Computed values

| Compound | Space group | System | Method | Remark | top zone-centre optical mode [1/cm] | experiment |
|---|---|---|---|---|---|---|
| YInAlAs3 | I4mm | - | PET-OMAD-S (machine-learned potential) | without LO-TO splitting | 246 | - |
| SiGe5P8 | Pm | - | PET-OMat-S (machine-learned potential) | without LO-TO splitting | 485 | - |
| C | Fd-3m | - | CHGNet 0.3.0 (machine-learned potential) | without LO-TO splitting | 985 | highest zone-centre phonon = 1332 cm⁻¹ (diamond, single crystal, T2g, Raman) |
| MgCdSSe | P3m1 | uniaxial strain ∥ [11-20]: +2.4% | PBEsol | without LO-TO splitting | 328 | - |
| TaRuO4 | Cmmm | - | PBE | without LO-TO splitting | 699 | - |
| ScAuAl | F-43m | - | PBE | without LO-TO splitting | 240 | - |
| 1T-PtS2 | P-3m1 | with the lattice vectors of PtSe2 | rev-vdW-DF2 | without LO-TO splitting | 299 | PtS2 (P-3m1): highest zone-centre phonon = 343 cm⁻¹ (film, Raman) |
| W3Ru3P2 | Pm | - | PET-OMat-S (machine-learned potential) | without LO-TO splitting | 428 | - |
| In2AlSbAs2 | P3m1 | biaxial ε_∥ = +1.6%, (0001) plane | PET-OMat-S+D3(BJ) (machine-learned potential) | without LO-TO splitting | 340 | - |
| CaSb2O6 | P-31m | on the lattice of PbSb2O6 | PBE | without LO-TO splitting | 594 | - |
| NbAs | I41md | - | PET-OMAD-S (machine-learned potential) | without LO-TO splitting | 271 | highest zone-centre phonon = 268.2 cm⁻¹ (non-centrosymmetric body-centred tetragonal (NbAs type), single crystal, 300 K, polarized micro-Raman) |
| C15 ZrNi2 | - | - | PBE | without LO-TO splitting | 323 | - |
| Rh2NiCu2Al5 | C2/m | - | SevenNet-0 (machine-learned potential) | without LO-TO splitting | 335 | - |
| KLiTe2 | P63/mmc | P = 6 GPa | AM05 | without LO-TO splitting | 260 | - |
| c-TiS2 | - | - | SevenNet-0 (machine-learned potential) | without LO-TO splitting | 345 | - |
| HfSi | Cmmm | - | WC | without LO-TO splitting | 317 | - |